DFT results

1. Sc₆As₅Se in C2/m, monoclinic, neutral Scᵢ defect, 36-atom cell, from the pure elements: SCAN+rVV10 (remark: doubtful: it includes the strain energy of another functional's geometry) defect formation energy 4.3 eV
2. 3R-gallium selenide, Ru_Se defect (site 2 of 2), 1 in 14: r2SCAN+rVV10 computed widest gap near the Fermi level 0.449 eV, computed gap between filled and empty levels 0.058 eV [measured: undoped GaSe (R3m): band gap 2.1 eV (Photoluminescence)]
3. MgLaZn in P31m, trigonal, Ni_Zn defect (next to 6 La and 3 Mg), 1 in 9: optB88-vdW (remark: doubtful: it includes the strain energy of another functional's geometry) substitution energy 0.2 eV
4. AgIn2Te3I in Cm: DFT-r2SCAN volume 37 Å³ per atom
5. ordered Ba₀.₇₅Ca₀.₂₅MgPH in I4mm, tetragonal: AM05 mean electron mass 0.36 electron masses
6. Ca3TaO6 in R-3, neutral O interstitial, 40-atom cell: DFT-PBEsol density of states within about 0.4 eV of the Fermi level 0.562 states/eV per atom
7. LiNbCoAl in F-43m, Ti substituting for Nb, 1 in 16: DFT-HSE06 computed widest gap near the Fermi level 0.955 eV, computed gap between filled and empty levels 0.000 eV
8. Ba₂IrO₆ in Fm-3m, cubic: DFT-PBEsol bulk modulus 65 GPa
9. GaAl₃BAs₅ in Imm2, orthorhombic, (100)-oriented surface, 7.7 Å film: HSE12s computed smallest direct gap 1.467 eV
10. ordered CdSnAs₀.₅Sb₁.₅ in C2, monoclinic, Bi_Cd defect, 1 in 8: SOGGA (remark: doubtful) substitution energy 1.1 eV
11. KAgSe in P4/nmm, tetragonal: r2SCAN+D3(BJ)-ATM energy of formation -0.8 eV per atom
12. BaIrAlO₆ in P312, trigonal, (11-20)-oriented surface, 7.6 Å film: TM electron affinity 5.6 eV